Simulation summary

| Formula | Symmetry | Case | Theory | Calculated smallest direct gap [eV] | lab value |
|---|---|---|---|---|---|
| orthorhombic HfTi3O8 | C222 | at 16 GPa | HSE06 | 3.609 | - |
| rhombohedral scandium aluminate | R3c | +1.2% axial strain in the [11-20] direction | PBE | 4.722 | - |
| willemite-II Si3N4 | I-43d | - | vdW-DF | 4.291 | Si3N4 (cubic spinel, Fd-3m): band gap = 4.8 eV (powder, soft X-ray absorption and emission spectroscopy) |
| tetragonal Pb3Tl2O5F2 | I4/mmm | - | HSE06 | 2.342 | - |